Simulation summary

crystal & symmetry & system & lab value & theory & remark & result \\
\hline
Co2Ni3Cu3 & P4mm & - & - & DFT (PBEsol) & doubtful & ΔH_f 0.03 eV per atom \\
Cs6OBr4 & R-3c, No. 167 & - & - & DFT (PBE) & - & lattice constant a 14.04 Å; cell length c 17.65 Å; crystallographic density D_x 3.748 g cm⁻³; mean nearest-neighbor separation 3.206 Å \\
ReMoS3Se & P3m1, No. 156 & - & - & DFT (PBE) & doubtful: it includes the strain energy of another functional's geometry & ΔH_f -0.53 eV per atom \\
ordered MgS0.75Te0.25 & Pm, No. 6 & under uniaxial strain of +1.5% in the [010] direction & - & DFT (r2SCAN) & - & lattice constant a 9.666 Å; b-axis length 4.236 Å; cell length c 9.844 Å; crystallographic density D_x 2.650 g cm⁻³; mean nearest-neighbor separation 2.496 Å; minimum first-shell coordination distance d_min of S 2.439 Å \\
SnSSe & - & 2D sheet & - & DFT (r2SCAN) & - & VBM depth below vacuum 6.51 eV \\
TaB & Fm-3m, No. 225 & - & TaB (Cmcm): volume 11.21 Å³/atom (diffraction) & CHGNet 0.3.0 (machine-learned potential) & - & cell volume per atom 12.1 Å³ per atom \\
ordered Mg0.5Zn0.5O & P-6m2, No. 187 & -1% equibiaxial strain in (10-10) & Mg0.5Zn0.5O (alloy, P63mc): band gap 4.5 eV (film) & HSE06@PBE & - & computed E_g 3.00 eV \\
RuNbO4 & Cmmm, No. 65 & - & - & DFT (r2SCAN) & doubtful & cell volume per atom 11.3 Å³ per atom \\
WC-type NbN & P-6m2 & - & - & DFT (PBEsol) & doubtful: it includes the strain energy of another functional's geometry & ΔE relative to P63/mmc -13.05 meV per atom \\
ordered AlP0.75As0.25 & Amm2, No. 38 & +2.4% strain along the [010] axis, no transverse cell relaxation & - & DFT (r2SCAN) & without LO-TO splitting & highest optical phonon frequency at Γ 421 cm-1 \\
InGaAlP3 & Cm & - & - & HSE06@PBE & - & computed minimum direct band gap 2.250 eV \\
BiScSb2Te6 & R3m, No. 160 & - & - & DFT-LDA & doubtful & electron band mass 0.56 m_0 \\